In2H2SeS (P1), 1 + 1 superlattice; HSE06+D3; volume: 24 Å³ per atom
Hf2GaC (R3m, rhombohedral); PBEsol; volume: 16 Å³ per atom
BaSr3In4P4 (I4mm, tetragonal); r²SCAN; volume: 30 Å³ per atom
Pd2NiPtSi2 (P21/m), 4 + 4 superlattice; r²SCAN+rVV10; volume: 14 Å³ per atom
NiAgIn4 (P4/nbm, tetragonal), 1/1 superlattice; vdW-DF3-opt1; volume: 20 Å³ per atom
HgGeBiSb (P-4), 2 + 2 superlattice; SevenNet-l3i5 (machine-learned potential); volume: 35 Å³ per atom
VC (P63/mmc, hexagonal); PBEsol; volume: 9 Å³ per atom [measured: VC (Fm-3m): volume = 9.14 Å³/atom (diffraction)]
MoWPt2Pd2 (Pmm2, orthorhombic), 2/2 superlattice; EAM (force field); volume: 16 Å³ per atom
NaAgCdSe2 (P3m1); PBEsol; volume: 23 Å³ per atom
WCrNi (Imma, orthorhombic); r²SCAN; volume: 12 Å³ per atom
BaSrGaNbO6 (F-43m), 1 + 1 superlattice; PBEsol; volume: 13 Å³ per atom
YLu (P-6m2), 3 + 3 superlattice; PBEsol; volume: 29 Å³ per atom
Mg2Rh2Ga3 (C2/m, monoclinic); PET-OMat-S (machine-learned potential); volume: 17 Å³ per atom
VPd2 (Immm, orthorhombic); PBEsol; volume: 14 Å³ per atom [measured: volume = 14.18 Å³/atom (diffraction)]
tetragonal scheelite BiVO4 (I41/a); PBEsol; volume: 13 Å³ per atom [measured: BiVO4 (Pbcn): volume = 13.44 Å³/atom (diffraction)]
Cu6TiIn (Pmm2, orthorhombic), 1/1 superlattice; PET-OMAD-S (machine-learned potential); volume: 13 Å³ per atom